Calculated properties

GaAlBi2 in P3m1 (-4.5% uniaxial strain along [0001], other dimensions held) was studied in PBEsol, where its electronic density of states near the Fermi level (within about 0.2 eV) equals 0.057 states/eV per atom, its E_strain equals 18.53 meV atom⁻¹ and its applied uniaxial stress (σ > 0 for tension) equals -4.252 GPa.
Within PBE, Ga4PAs3 in Amm2 is found to have a ΔHf of -0.36 eV atom⁻¹.
Within PBE, AlIn3PAs3 in Amm2 is found to have a volumetric mass density of 4.791 g/cm³, a mean nearest-neighbour distance of 2.536 angstrom, a cell length a of 4.249 angstrom, a b of 8.504 angstrom, a cell parameter along the c axis of 12.03 angstrom and an average distance from the Al site to its 4 nearest neighbors of 2.513 angstrom.
Within Stillinger-Weber (force field), Cd2SeTe in P3m1 ((11-20) biaxial strain, ε = -0.5%) is found to have an E_strain of 0.427 meV atom⁻¹ and a half-trace of the in-plane stress tensor (compression negative) of -0.441 GPa.
Fe5Co4Pd in P4/m was studied in PBEsol, where its cell length a equals 6.373 angstrom, its cell parameter along the c axis equals 2.819 angstrom, its volumetric mass density equals 9.012 g/cm³ and its mean nearest-neighbour distance equals 2.435 angstrom.
Within PBE+rVV10L, PbSnO2 in Cmc21 is found to have a calculated electronic band gap of 1.39 eV.
GeSi7 in Cm was studied in r2SCAN, where its atomic volume equals 20.4 Å³ per atom.
BiCuSeO in P4/nmm (+0.8% uniaxial strain along [100]) was studied in PBE (remark: doubtful), where its mean strain normal to the load axis equals -0.281 %.
Within PBEsol, AlBN2 in P3m1 (at 2 GPa) is found to have an atomic volume of 8.2 Å³ per atom.
When Pt (Fm-3m) is measured, the bulk modulus is 276 GPa (fcc, 298 K, annealed). Within r2SCAN, platinum is found to have a compression modulus of 275 GPa.
Experimentally, Cu2As2O7 (C2/c) has a volume of 12.40 Å³/atom (293 K, diffraction). Within MACE-MPA-0 (machine-learned potential), beta-copper diarsenate (remark: not the ground state) is found to have an atomic volume of 13.5 Å³ per atom.
HfNb3O8 in R-3m was studied in MACE-MPA-0 (machine-learned potential), where its ΔHf equals -2.74 eV atom⁻¹.
In the lab, unstrained MgSe (zincblende, F-43m) shows a band gap of 4.0 eV. B4 magnesium selenide ([0001], [11-20] shear strain component = +1.8%) was studied in GW (G0W0 from PBE), where its calculated electronic band gap equals 4.13 eV.
A 2D sheet of Hf3S5Se was studied in r2SCAN, where its electron affinity equals 5.00 eV.
Within HSE06, a 2D sheet of moly disulfide (uniaxial strain εxx = +0.75%, x ∥ shortest lattice vector) is found to have a calculated electronic band gap of 2.27 eV.
Within LDA, TiSnS4 in Pc ((001) biaxial strain, ε = -1.2%) is found to have an E_strain of 2.009 meV atom⁻¹ and a half-trace of the in-plane stress tensor (compression negative) of -1.451 GPa.
Within r2SCAN, silicon(IV) oxide in C2 (remark: doubtful) is found to have a hole effective mass (harmonic mean over directions) of 4.685 m_e.
Within MACE-MPA-0 (machine-learned potential), Na2AgSn in P63/mmc (on the lattice of Na2MgSn) is found to have a lowest zone-centre optic mode frequency (negative when imaginary) of 33.24 cm^-1.
Within PET-MAD-S 1.6 (machine-learned potential), Sc3InN4 in R-3m is found to have a ΔHf of -1.65 eV atom⁻¹.
Pt3Cd3In2 in Pmm2 was studied in PBEsol, where its cell length a equals 4.544 angstrom, its b equals 5.904 angstrom, its cell parameter along the c axis equals 5.350 angstrom, its volumetric mass density equals 13.33 g/cm³ and its mean nearest-neighbour distance equals 2.854 angstrom.
In the lab, AgF (Fm-3m) shows a density of 7.076 g/cm³ (rock salt (B1)) and a = 4.93 Å (NaCl type). Within r2SCAN, rock-salt AgF in Fm-3m is found to have a volumetric mass density of 7.078 g/cm³, a mean nearest-neighbour distance of 2.460 angstrom, a cell length a of 4.919 angstrom and an average distance from the Ag site to its 6 nearest neighbors of 2.460 angstrom.
Within PBE+D3(BJ), rhombohedral Sb in R-3m (+2% biaxial strain in the (0001) plane) (remark: doubtful) is found to have an electronic density of states near the Fermi level (within about 0.2 eV) of 0.076 states/eV per atom.
Within PBE+D3(BJ), TeSe in P3221 ((0001) biaxial strain, ε = +0.8%) (remark: without LO-TO splitting) is found to have a highest phonon wavenumber at q = 0 (without LO–TO splitting) of 175 cm^-1.
Within PBE, KNbH3 in Pm-3m ((111) biaxial strain, ε = -2%) is found to have an atomic volume of 12.3 Å³ per atom.